Dy2Mn3Cu9P7 (space group P-6) by r²SCAN => average Bader charge of Dy 1.69 e, average Bader charge of Mn 0.99 e, average Bader charge of Cu 0.18 e, average Bader charge of P -1.14 e
NiNb3(PO4)6 (space group P1) by r²SCAN+U shifted to the HSE06 gap => zero-frequency electronic refractive index 1.86, high-frequency dielectric constant 3.48, index of refraction n for 589 nm light 2.08, birefringence Δn at long wavelengths 0.135, Δn(589 nm) 0.367, direct absorption onset at α = 1 μm⁻¹ 2.11 eV
diiron boride (space group Fddd, no. 70) by r²SCAN => shear elastic modulus 134 GPa, Young's modulus 338 GPa, Poisson's ratio (μ) 0.26, mass density 7.39 g cm⁻³, inverse volume compressibility 235 GPa, universal elastic anisotropy (AU) 0.05 [experimental value: Fe2B (I4/mcm): Young's modulus 284.39 GPa (293 K), Poisson's ratio 0.18, bulk modulus 235 GPa (powder, X-ray diffraction in a diamond anvil cell); Fe2B (tetragonal, I4/mcm): density 7.3 g/cm³]
zincblende magnesium selenide by r²SCAN+rVV10 => Pugh's ratio B/G 2.95, longitudinal speed of sound 4.73 km s⁻¹, transverse speed of sound 2.28 km s⁻¹, mean sound velocity vm 2.57 km s⁻¹, Debye temperature TD 258 K, minimum lattice thermal conductivity κ_min 0.59 W/m·K
Na2ZnSbH (space group P21/m, no. 11) by r²SCAN => electron effective mass 0.43 mₑ
CaCu3Ni4O12 (space group Im-3, no. 204) by r²SCAN+U => ε1 at 633 nm 1.3, ε″(633 nm) 8.1
InCrSnCl6 (space group P312) by r²SCAN+U+rVV10 => size of the spin moment per chromium atom with spin-orbit interaction included 2.76 μB
Rb3ScSi2O7 (space group P63/mmc) by r²SCAN => hole effective mass mh* in the (001) plane 1.5 mₑ